compound & symmetry & system & experiment & method & remark & result \\
\hline
beta-AlAgO2 & - & +1% biaxial strain in the (001) plane, other dimensions held & - & DFT-r2SCAN & - & threshold energy for strong absorption (10 per micrometer) 4.082 eV; power reflection coefficient at 589 nm 11.33 %; real part of the complex refractive index at 589 nm 2.007; imaginary refractive index (589 nm) 0.107; real part of the complex refractive index at 193 nm 2.076; imaginary refractive index (193 nm) 0.551 \\
CrRbTe2O8 & No. 147 & - & - & DFT-r2SCAN & - & largest on-site spin moment 2.808 Bohr magnetons \\
Cd3Hg2Se2Te3 & Cm & - & - & MACE-MPA-0 (machine-learned potential) & without LO-TO splitting & maximum zone-center phonon frequency (no LO-TO splitting) 173 cm-1 \\
PuSi3 & P4/mmm & - & - & DFT-PBEsol & - & incompressibility 116 GPa \\
ordered In0.6Ga0.4P & No. 123 & - & - & DFT-r2SCAN & - & power reflection coefficient at 589 nm 53.76 %; real part of the complex refractive index at 193 nm 0.822; imaginary refractive index (193 nm) 2.403 \\
NiIrSr & No. 74 & - & - & DFT-r2SCAN & - & maximum first-shell bond length around nickel 2.686 Å \\
AlSbSe & No. 11 & on the lattice of AlBiSe & - & rev-vdW-DF2 & - & calculated direct gap Eg,dir 1.339 eV \\
AlGa4Ir & No. 140 & -3.6% biaxial strain in the (001) plane & - & DFT-r2SCAN & - & strain-induced change in total energy 23.20 meV/atom; direction-averaged in-plane stress σip (positive for tension) -6.501 GPa \\
K2AgMnBr6 & C2/m & spins alternating (001) planes & - & DFT-r2SCAN & - & largest on-site spin moment 4.059 Bohr magnetons; total energy relative to the ferromagnetically initialized calculation 55.64 meV per Mn atom \\
SrCaO2 & P-3m1 & P-3m1 order with 12% unlike pairs & - & rigid-ion Morse (force field) & - & energy relative to the P-3m1 ordering with 25% unlike pairs -0.056 meV/atom \\
β-AlCo & - & - & Debye temperature = 630 K (calorimetric, adiabatic low-temperature calorimetry) & PET-OMat-S (machine-learned potential) & - & longitudinal sound speed in the polycrystalline material 7.117 km s⁻¹; isotropic aggregate VS 4.067 km s⁻¹; Debye temperature (elastic) 594.5 K \\
CuFeCa2O4 & No. 65 & - & - & TPSS & - & density of states within about 0.2 eV of the Fermi energy 0.257 states/eV per atom; DOS spin polarization near EF -35.25 %; largest on-site spin moment 2.859 Bohr magnetons \\
VCsBr6 & No. 216 & - & - & optPBE-vdW & - & average volume per atom 37.1 Å³ per atom \\
Tl2GeSe3 & No. 2 & +0.75% biaxial strain in the (001) plane & - & DFT-r2SCAN & doubtful & me* 0.46 m_e \\
PdYSi & No. 194 & - & - & DFT-HSE06 & - & formation energy from the elements -1.07 eV per atom \\
K3Mg2F7 & I4/mmm & -3% biaxial strain in the (001) plane, other dimensions held & - & DFT-HSE06 & - & calculated direct gap Eg,dir 9.673 eV \\
Pt6CoFe & No. 139 & - & - & DFT-r2SCAN & - & density of states within about 0.2 eV of the Fermi energy 0.708 states/eV per atom; DOS spin polarization near EF -12.21 %; largest on-site spin moment 3.393 Bohr magnetons \\
Kr & P63/mmc & at 2 GPa & Kr (Fm-3m) at ambient pressure: band gap = 11.59 eV & rev-vdW-DF2 & - & calculated direct gap Eg,dir 7.244 eV \\
PoPBr & No. 156 & - & - & r²SCAN+D3(BJ) & - & me* 0.19 m_e \\
ZnPtHfMg & No. 131 & +3.6% biaxial strain in the (001) plane & - & DFT-HSE06 & - & density of states within about 0.2 eV of the Fermi energy 0.328 states/eV per atom; direction-averaged in-plane stress σip (positive for tension) 7.502 GPa \\
TlPbI3 & Cmcm & +3.6% biaxial strain in the (001) plane, other dimensions held & - & PET-MAD-S 1.6 (machine-learned potential) & - & strain-induced change in total energy 11.47 meV/atom; direction-averaged in-plane stress σip (positive for tension) 1.097 GPa \\
ordered Ga0.375Al0.625P0.125As0.875 & No. 6 & - & - & DFT-r2SCAN & - & formation energy from the elements -0.57 eV per atom \\
TaYN2O & No. 46 & - & TaYN2O (alloy, Pnma): band gap = 2.1 eV (diffuse reflectance) & DFT-HSE06 & - & calculated band gap Eg 1.93 eV \\
ordered Cd0.4Zn0.6Se0.6Te0.4 & No. 160 & at 1 GPa & - & DFT-HSE06 & - & calculated direct gap Eg,dir 0.885 eV \\
Ge6H22N2O6P2 & P21/c & - & - & TASK & doubtful & hole effective mass mh* harmonically averaged over directions 3.676 m_e \\
RuZrSr2O6 & No. 225 & - & - & DFT-PBEsol & - & stiffness matrix element C44 63.86 GPa; largest on-site spin moment 1.176 Bohr magnetons; Poisson's ratio from the Hill-averaged bulk and shear moduli 0.290; longitudinal sound speed in the polycrystalline material 7.081 km s⁻¹; isotropic aggregate VS 3.851 km s⁻¹; Debye temperature (elastic) 545.4 K \\
C6H8N2O2 & No. 14 & at 3 GPa & - & HSE06+D3(BJ) & without LO-TO splitting & maximum zone-center phonon frequency (no LO-TO splitting) 3229 cm-1 \\
BiGa2Sr2 & No. 65 & +2% biaxial strain in the (001) plane & - & HSEsol+SOC & - & calculated band gap Eg 0.00 eV \\
wurtzite CdTe & No. 186 & - & CdTe (F-43m): Debye temperature = 160 K (calorimetric, limit T to 0 K); CdTe (zincblende, F-43m): Poisson's ratio = 0.41, longitudinal speed of sound = 3.35 km/s, transverse speed of sound = 1.7 km/s (300 K) & optB88-vdW & - & stiffness matrix element C33 64.04 GPa; stiffness matrix element C44 10.19 GPa; Poisson's ratio from the Hill-averaged bulk and shear moduli 0.353; longitudinal sound speed in the polycrystalline material 3.129 km s⁻¹; isotropic aggregate VS 1.493 km s⁻¹; Debye temperature (elastic) 150.6 K \\
RuMg2H6 & No. 225 & at 12 GPa & - & DFT (LDA) & - & hole effective mass mh* harmonically averaged over directions 0.795 m_e \\
LaMn2Sn2 & I4/mmm & - & - & PBEsol+SOC & - & density of states within about 0.2 eV of the Fermi energy 0.837 states/eV per atom; largest on-site spin moment 3.273 Bohr magnetons; largest orbital moment magnitude on any atom 0.025 Bohr magnetons \\
PdRuV6 & No. 200 & - & - & OFR2 & - & density of states within about 0.2 eV of the Fermi energy 0.816 states/eV per atom \\